- CsVO2(OH)2 (space group Fdd2): r2SCAN meta-GGA mean atomic volume 16 A^3/atom
- Cl2 In1 O2 Tl1 (space group P2$_{1}$/m): r2SCAN+rVV10 mean atomic volume 20 A^3/atom
- Ca2 H2 Mg1 O2 (space group I4/mmm): r2SCAN+rVV10 mean atomic volume 13 A^3/atom
- Na3BiS4 (space group P63/mmc): r2SCAN+rVV10 mean atomic volume 22 A^3/atom
- Ru2 Sb1 Sc1 (space group Fm-3m): r2SCAN+rVV10 mean atomic volume 16 A^3/atom
- As1 Ni1 Si3 (space group P3m1): r2SCAN meta-GGA mean atomic volume 18 A^3/atom
- Ac1 O6 Ra3 Rh1 (space group R-3c): r2SCAN meta-GGA mean atomic volume 18 A^3/atom
- N2 S1 Th2 (space group P-3m1): HSE06 hybrid DFT mean atomic volume 19 A^3/atom
- PbThTe3 (space group Pnma): r2SCAN+rVV10 mean atomic volume 34 A^3/atom
- Br1 Cl3 Pb1 (space group R3m), NM calculation: rev-vdW-DF2 mean atomic volume 39 A^3/atom
- I1 O3 Ti1 Y1 (space group C2/m): r2SCAN meta-GGA mean atomic volume 20 A^3/atom
- Heusler Pd2MnGe (space group Fm-3m): r2SCAN meta-GGA mean atomic volume 15 A^3/atom
- B3 K2 N3 O1 (space group P321): r2SCAN+rVV10 mean atomic volume 15 A^3/atom
- Cu1 I1 (space group F-43m): r2SCAN+rVV10 mean atomic volume 26 A^3/atom; vs experimental value: Cu1 I1 (P63mc): volume 28.51 Å³/atom (diffraction)
- Na1 O2 Sc1 (space group C2/c): r2SCAN meta-GGA mean atomic volume 11 A^3/atom; vs experimental value: Na1 O2 Sc1 (R-3m): volume 11.77 Å³/atom (diffraction)
- K2HfCl6 (space group Fm-3m): r2SCAN+rVV10 mean atomic volume 27 A^3/atom
- Al1 Cu2 Ga1 O4 (space group C2/m): HSE06 hybrid DFT mean atomic volume 10 A^3/atom
- KMnO4 (space group I-42m): r2SCAN meta-GGA mean atomic volume 18 A^3/atom; vs experimental value: KMnO4 (Pnma): volume 16.20 Å³/atom (diffraction)
- BaNbF6 (space group P-1): r2SCAN meta-GGA mean atomic volume 15 A^3/atom
- Ag2 O5 Si2 (space group Ccc2): r2SCAN meta-GGA mean atomic volume 14 A^3/atom
- Fe2 Si2 Tb1 (space group I4/mmm), NM calculation: r2SCAN meta-GGA mean atomic volume 15 A^3/atom
- Ge1 Hg2 O4 (space group I4$_{1}$/a): r2SCAN+rVV10 mean atomic volume 15 A^3/atom; vs experimental value: Ge1 Hg2 O4 (Fddd): volume 14.35 Å³/atom (diffraction)
- Sr3Cu2P2Se (space group R-3m): r2SCAN+rVV10 mean atomic volume 23 A^3/atom
- Co2 Ge1 Si1 U1 (space group I4mm): r2SCAN meta-GGA mean atomic volume 15 A^3/atom